## Ca3SiO in Imma, +2% uniaxial strain along [100], other dimensions held
HSE06 results
theoretical smallest direct gap: 0.573 eV
energy relative to the unstrained cell: 3.233 meV/atom
uniaxial stress, positive in tension: 2.570 GPa
measured: unstrained Ca3SiO (Imma): band gap 0.87 eV (powder, diffuse reflectance)

## ScOF in Pmmn
r2SCAN+D3(BJ) results
volume: 11.5 Å³ per atom
measured: ScOF (P21/c): volume 11.46 Å³/atom (diffraction)

## NiPt3Ge4 in Pm
r2SCAN+rVV10 results
formation energy: -0.43 eV per atom

## Zn4S2SeTe in P3m1, -2% uniaxial strain along [0001]
Stillinger-Weber (force field) results
volume: 22.8 Å³ per atom

## Ir4P4Se3S in R3
SCAN results
hole mass (harmonic mean over directions): 0.493 m_e

## AlNiCoNb in F-43m, -0.5% biaxial strain in the (001) plane
PBEsol+DMFT results
largest lasting moment of a d shell in the paramagnet: 0.430 μB
largest instantaneous moment of a d shell: 1.716 μB
mass enhancement of the quasiparticles: 1.520

## Al2Ga4InAs7 in R3m
r2SCAN results
hole mass (harmonic mean over directions): 0.199 m_e

## Zn3Ni4Fe in P4/mmm, +2% biaxial strain in the (001) plane
PBEsol+SOC results
theoretical band gap: 0.00 eV

## Nb2Ta2Ti2C3 in C2/m, -1.5% uniaxial strain along [100]
PBEsol results
volume: 13.4 Å³ per atom

## andalusite (Al2SiO5), at 4 GPa
PBEsol results
mean electron effective mass: 0.45 electron masses

## AlNa2H5 in P4/mmm, +2.4% biaxial strain in the (110) plane
LDA results
mean electron effective mass: 0.42 electron masses

## RuTiSi in Pnma
r2SCAN results
lattice constant a: 6.126 Å
lattice constant b: 3.977 Å
lattice constant c: 7.120 Å
density: 6.779 g/cm³
mean distance to the nearest neighbour: 2.486 Å

## Tl6Co5Mn in Cmmm, +1% biaxial strain in the (001) plane
HSE06 results
volume: 20.4 Å³ per atom

## MgCdZnHgS4 in Pmm2, on the lattice of MgCdZnHgSe4
DD-RSH-CAM results
theoretical smallest direct gap: 2.079 eV

## Ir3Ru3ZrHf2Sc3 in Imm2, -2.25% biaxial strain in the (010) plane
HISS results
theoretical band gap: 0.00 eV

## In7Cd in Fm-3m
SevenNet-l3i5 (machine-learned potential) results
formation energy: 0.01 eV per atom